First-principles data

Formula	Symmetry	System	Method	Result	lab value
Cu$_2$HgSiSe$_4$	Pmn2$_1$	-	DFT (r2SCAN)	lattice constant a 8.047 Å; lattice constant b 6.806 Å; lattice constant c 6.592 Å; density 6.178 g/cm³; mean distance to the nearest neighbour 2.373 Å	density 6.248 g/cm³ (wurtz-stannite, 300 K, X-ray)
3R-Lu$_2$CCl$_2$	-	at p = 3 GPa	HSE06+D3	lattice constant a 3.565 Å; lattice constant c 26.30 Å; density 7.449 g/cm³; mean distance to the nearest neighbour 2.529 Å; shortest distance from Cl to its first shell of neighbours 2.678 Å; longest distance from Cl to its first shell of neighbours 2.678 Å	Lu2CCl2 (3-layer polytype, R-3m) at ambient pressure: a = 3.602, c = 27.16 Å (X-ray diffraction)
Ac$_2$HfN$_2$S$_2$	I4/mmm	uniaxial strain ∥ [001]: -1.5%	hybrid DFT (HSE06)	lattice constant a 4.304 Å; lattice constant c 14.89 Å; density 8.722 g/cm³; mean distance to the nearest neighbour 2.466 Å; shortest distance from S to its first shell of neighbours 2.603 Å; longest distance from S to its first shell of neighbours 2.603 Å	-
Ta$_6$WMo	Fmmm	-	DFT (r2SCAN)	lattice constant a 6.498 Å; lattice constant b 6.504 Å; lattice constant c 13.21 Å; density 16.24 g/cm³; mean distance to the nearest neighbour 2.808 Å	-
KTiF$_2$Cl$_2$	P4/mmm	-	DFT (r2SCAN)	lattice constant a 3.919 Å; lattice constant c 8.237 Å; density 2.571 g/cm³; mean distance to the nearest neighbour 2.332 Å	-
calcium hafnate	R-3	-	DFT-PBEsol	lattice constant a 5.513 Å; lattice constant c 15.13 Å; density 6.667 g/cm³; mean distance to the nearest neighbour 2.087 Å	-
CaPt2AlSi	P4/nmm	-	DFT-PBEsol	lattice constant a 4.112 Å; lattice constant c 10.44 Å; density 9.126 g/cm³; mean distance to the nearest neighbour 2.582 Å	-
TaPt$_2$Ni	I4/mmm	uniaxial strain ∥ [001]: +1%	DFT (r2SCAN)	lattice constant a 3.845 Å; lattice constant c 7.878 Å; density 17.96 g/cm³; mean distance to the nearest neighbour 2.719 Å; shortest distance from Ni to its first shell of neighbours 2.719 Å; longest distance from Ni to its first shell of neighbours 2.752 Å	-